Formula & Space group & Case & Method & Remark & Result & experiment \\
\hline
Heusler TiCo$_2$Al & - & - & DFT (PBEsol) & - & elastic constant C12 144.0 GPa; elastic constant C44 126.4 GPa; largest spin moment on one atom 0.546 μB; Poisson's ratio (Hill average) 0.275; longitudinal speed of sound in a polycrystal 7.043 km/s; transverse speed of sound in a polycrystal 3.924 km/s & ordered moment 0.35 μB (for Co) \\
NpPt$_2$ & Fd-3m, no. 227 & - & DFT (PBEsol) & - & elastic constant C12 149.9 GPa; elastic constant C44 99.44 GPa; Poisson's ratio (Hill average) 0.306; longitudinal speed of sound in a polycrystal 4.078 km/s; transverse speed of sound in a polycrystal 2.154 km/s; elastic Debye temperature 272.9 K & - \\
TaIrCoZn & F-43m & - & DFT (PBEsol) & - & elastic constant C12 226.4 GPa; elastic constant C44 121.1 GPa; largest spin moment on one atom 0.880 μB; Poisson's ratio (Hill average) 0.373; longitudinal speed of sound in a polycrystal 4.736 km/s; transverse speed of sound in a polycrystal 2.130 km/s & - \\
CrFe$_2$Al & F-43m, no. 216 & - & DFT (PBEsol) & doubtful & elastic constant C12 152.4 GPa; elastic constant C44 155.2 GPa; largest spin moment on one atom 2.140 μB; Poisson's ratio (Hill average) 0.292; longitudinal speed of sound in a polycrystal 6.458 km/s; transverse speed of sound in a polycrystal 3.500 km/s & - \\
MnCu$_2$Ga & Fm-3m, no. 225 & initially I4/mmm & DFT (PBEsol) & - & elastic constant C12 138.7 GPa; elastic constant C44 103.0 GPa; largest spin moment on one atom 3.391 μB; energy relative to the Fm-3m structure 0.46 meV/atom; Poisson's ratio (Hill average) 0.386 & - \\
MnRu$_2$Li & Fm-3m, no. 225 & - & DFT (r2SCAN) & not the ground state; doubtful & elastic constant C12 147.6 GPa; elastic constant C44 77.06 GPa; largest spin moment on one atom 3.088 μB; Poisson's ratio (Hill average) 0.413; longitudinal speed of sound in a polycrystal 4.658 km/s; transverse speed of sound in a polycrystal 1.791 km/s & - \\
VAg$_3$ & I4/mmm, no. 139 & - & DFT (PBEsol) & not the ground state & elastic constant C12 100.9 GPa; elastic constant C13 100.5 GPa; elastic constant C33 144.9 GPa; elastic constant C44 66.26 GPa; largest spin moment on one atom 2.393 μB; Poisson's ratio (Hill average) 0.339 & - \\
BaCoCu$_2$ & R-3m, no. 166 & - & DFT (r2SCAN) & - & elastic constant C12 40.15 GPa; elastic constant C13 24.13 GPa; elastic constant C33 93.47 GPa; elastic constant C44 7.20 GPa; largest spin moment on one atom 2.038 μB; Poisson's ratio (Hill average) 0.338 & - \\
CeGd$_2$In$_3$ & P4/mmm, no. 123 & - & DFT (PBEsol) & - & elastic constant C12 43.46 GPa; elastic constant C13 52.08 GPa; elastic constant C33 97.27 GPa; elastic constant C44 57.14 GPa; Poisson's ratio (Hill average) 0.272; longitudinal speed of sound in a polycrystal 3.371 km/s & - \\
FeRhAl$_2$ & P4/mmm, no. 123 & - & DFT (r2SCAN) & - & elastic constant C12 174.0 GPa; elastic constant C13 134.7 GPa; elastic constant C33 341.3 GPa; elastic constant C44 132.8 GPa; largest spin moment on one atom 0.402 μB; Poisson's ratio (Hill average) 0.275 & - \\